Crystal; Symmetry; Case; observed; Method; Result
CsBeSb; P6_3/mmc; -; -; DFT (r2SCAN); ΔHf -0.32 eV atom⁻¹
Mg2PbP2; P-3m1; -; -; hybrid DFT (HSE06); computed smallest direct gap 1.20 eV
HgCdAsBr; Pmma; -; -; r²SCAN+D4; "minimum VB1–VB2 splitting over states near the VBM 0.00 eV; minimum eigenvalue of the hole effective-mass tensor 0.19 m0; largest principal effective mass of holes 9.37 m0; separation ΔE between the top valence band and the next lower band at the hole band edge 0.17 eV; mean effective mass m* of the heavier charge carrier 0.52 m0"
Sr2O(CO3); Amm2; -; -; hybrid DFT (HSE06); computed smallest direct gap 3.81 eV
rhombohedral ZnIn2S4; R3m; -; band gap = 2.99 eV (single crystal, 91 K, optical absorption); DD-r²SCANH with spin-orbit coupling; computed Eg 1.35 eV
Li3FeO4; Cmmm; -; -; r²SCAN+U; mean atomic volume 8.1 A^3/atom
YPt2Be2C; I4/mmm; -; -; DFT (r2SCAN); mean atomic volume 14.1 A^3/atom
CsScHf2O6; Imm2; temperature: 300, mass of: Cs, mass: 39.0; -; Boltzmann equation in r²SCAN, with Cs's mass set to 39; "average lattice thermal conductivity at 300 K (BTE, r2SCAN) with the atomic mass of one element changed 5.04 W m⁻¹ K⁻¹; lattice thermal conductivity along the most conductive direction at 300 K (BTE, r2SCAN, atomic mass of one element changed) 7.54 W m⁻¹ K⁻¹; lattice thermal conductivity along the least conductive direction at 300 K (BTE, r2SCAN, one element's atomic mass modified) 0.77 W m⁻¹ K⁻¹; ratio of κph along the most conductive direction to that along the least conductive at 300 K with one element assigned a different mass (Boltzmann transport, r²SCAN meta-GGA) 9.73; mean phonon thermal conductivity of the isotopically pure crystal at 300 K from the Boltzmann transport equation in r2SCAN, with the mass of one element altered 5.05 W m⁻¹ K⁻¹; mean phonon Γ/ω at 300 K (r2SCAN BTE, atomic mass of one species altered) 2.0 %"
K2Ca2NF3; R-3m; -; -; G0W0 from r²SCAN; "minimum direct gap from r²SCAN-based G₀W₀ 3.39 eV; offset of the smallest direct gap above the band gap in G0W0 starting from r2SCAN 0.00 eV"
Na2BiCuBr6; R3; -; -; r²SCAN+rVV10; magnetic moment 0.00 μB per atom
As4O7; R-3m; -; -; hybrid DFT (HSE06); computed Eg 5.16 eV
Ca3Zr2TiO9; P21/c; -; -; hybrid DFT (HSE06); computed Eg 4.77 eV
Si2N2ICl; P2_1; -; -; r²SCAN+rVV10; "calculated density 3.36 g/cc; E_hull (compound itself excluded from the hull) 31 meV atom⁻¹; cohesive energy 4.82 eV atom⁻¹"
Ca2VN3; C2/c; -; -; hybrid DFT (HSE06); computed smallest direct gap 2.83 eV
Na3VO4; Pmn21; temperature: 300; -; DFT (r2SCAN); "lattice thermal conductivity along the most conductive direction at 300 K (BTE, r2SCAN) 4.05 W m⁻¹ K⁻¹; 300 K lattice thermal conductivity (LTC) in the lowest-κ direction from r2SCAN Boltzmann transport calculations 2.95 W m⁻¹ K⁻¹; r2SCAN Boltzmann-transport lattice thermal conductivity anisotropy (highest/lowest direction) at 300 K 1.37; κL (avg., isotopically pure, 300 K, r2SCAN-BTE) 3.58 W m⁻¹ K⁻¹; mean ratio of phonon line width to phonon frequency at 300 K (DFT-BTE, r2SCAN) 3.5 %; wave-like tunneling fraction of the lattice thermal conductivity at 300 K from the Boltzmann transport equation with r2SCAN 13 %"
KBiO2; C2/c; -; -; a fit to the RPA's screening (on r²SCAN's bands); screening wave vector 1.27 Å⁻¹
Ni4PtGaAs; P4/mmm; -; -; PBEsol with the coupling to phonons; Sommerfeld coefficient 2.55 mJ/(mol K²)
GaBF4; Pbcn; -; -; r²SCAN+rVV10; mean atomic volume 13.7 A^3/atom
Ac3Cu2Ge4; C2/m; -; -; DFT (r2SCAN); mean atomic volume 24.4 A^3/atom
NiFeP2S2; P2_1/c; -; -; DFT (r2SCAN); magnetic moment 0.00 μB per atom
skippenite (Bi2TeSe2); R-3m; -; -; r²SCAN+rVV10; static dielectric constant 73.3
Ba2CaPbF8; P4/mmm; -; -; r²SCAN, of the electrons alone, at long wavelengths; "refractive index 1.576; double refraction 0.005"
MnCrO4 (manganese chromate); Cmmm; -; -; PET-OMat, Reuss's bound at 300 K, on a structure that the potential relaxed and DFT didn't; MLIP-predicted bulk modulus (Reuss average) at 300 K 176.8 GPa
Ba2ZnAs2; Ibam; -; -; r²SCAN with independent particles and r²SCAN's gap, at long wavelengths; "static birefringence Δn (IPA) 0.236; independent-particle refractive index in the long-wavelength limit 3.12"